{"formula": "orthorhombic Zr4Sn intermetallic", "sg": "Imma", "case": "Y substitutional on Zr (YZr) (11-fold site), 12.5% Y", "xc": "DFT-r2SCAN", "D(E) averaged from about 0.4 eV below to about 0.4 eV above EF [states/eV per atom]": 1.053}
{"formula": "O'3-NaNiO2", "xc": "DFT-PBEsol", "mean atomic volume [Å³ per atom]": 9.8, "expt.": "volume = 9.98 Å³/atom (diffraction)"}
{"formula": "rhombohedral magnesium zinc aluminum oxide MgZnAl4O8", "sg": "R3m", "case": "S substitutional on O (SO) (next to 2 Al, 1 Mg and 1 Zn), 1 in 16", "xc": "LC-ωPBE", "calculated maximum gap around the Fermi energy [eV]": 9.370, "calculated highest occupied to lowest unoccupied eigenvalue gap [eV]": 9.370}
{"formula": "orthorhombic Mg3PdCu intermetallic", "sg": "Cmcm", "xc": "PET-OMat-S (machine-learned potential)", "mean atomic volume [Å³ per atom]": 17.2}